Calculated properties

According to HSE06, the (010) face of CsRbTlSb (Imm2) (6.2 Å film) has a calculated band gap of 0.57 eV. According to HSE06, the (100) face of NbNiSi$_{2}$ (P4/nmm) (8.9 Å film) has a density of states within about 0.2 eV of the Fermi level of 0.287 states/eV per atom, a spin polarisation near the Fermi level of -12.09 % and a largest spin moment on one atom of 0.605 μB. According to HSE06, the (100) surface of TaP (I41md) (5.0 Å film) has a calculated band gap of 0.00 eV. In the lab, bulk TaP (I41md) shows a band gap of 0 eV (metallic, no gap). At the BEEF-vdW level, the (001) face of RbReO$_{4}$ (I4$_{1}$/a) (13.0 Å film) shows an ionization potential of 7.84 eV. At the MS1 level, the (010) face of MgBeCd$_{2}$Te$_{4}$ (Cm) (4.4 Å film) (remark: doubtful: it includes the strain energy of another functional's geometry) shows a surface energy of 0.20 J/m². At the LDA level, a neutral missing O atom (v$_\text{O}$) (next to 1 Zr) in La$_{6}$ZrO$_{12}$ (R$\bar{3}$) (38-atom cell) shows a density of states within about 0.4 eV of the Fermi level of 0.840 states/eV per atom. According to r2SCAN, Nb$_{2}$FeRh$_{9}$ (P4/mmm) has a density of states within about 0.4 eV of the Fermi level of 0.696 states/eV per atom, a spin polarisation near the Fermi level of 8.34 % and a largest spin moment on one atom of 3.350 μB. At the r2SCAN level, Ga$_{2}$SbS$_{4}$ (I4/m) shows a lattice constant a of 7.396 Å and a lattice constant c of 6.090 Å.